Simulation summary

In experiments on PtTl2 (I4/mcm), the volume is 21.58 Å³/atom (diffraction).
Task: estimate the DFT-PBE result for PtTl2 (I4/mcm).
Answer: average volume per atom 23.4 Å^3/atom

Q: What does optB88-vdW give for orthorhombic ordered NbTi3Si3.5Ge0.5 (Pmmm) (6 GPa)?
A: The average volume per atom is 14.8 Å^3/atom.

Q: What does SevenNet-0 (machine-learned potential) give for tetragonal HfVS4 (hafnium vanadium sulfide) (P-4m2) (remark: doubtful)?
A: The average volume per atom is 17.9 Å^3/atom.

Task: estimate the DFT-PBE result for monoclinic Ge3MoSi3W2 (Cm) (uniaxially strained by -0.75% along [001]).
Answer: average volume per atom 14.5 Å^3/atom

Task: estimate the DFT-PBEsol result for orthorhombic HfTaN2 (hafnium tantalum nitride) (Amm2) (uniaxially strained by +3% along [001]).
Answer: average volume per atom 11.1 Å^3/atom

Q: What does DFT-PBE give for trigonal Ga5AlSb6 (gallium aluminum antimonide) (P3m1)?
A: The average volume per atom is 30.1 Å^3/atom.

Task: estimate the DFT-PBEsol result for tetragonal ScMn2AlC (scandium manganese aluminum carbide) (P4/mmm) (opposite spins on successive (110) layers).
Answer: average volume per atom 12.8 Å^3/atom

Q: What does DFT (LDA) give for tetragonal intermetallic Co3Pt2Ni3 (P-4m2) ((001) plane strained biaxially by +0.8%)?
A: The average volume per atom is 11.4 Å^3/atom.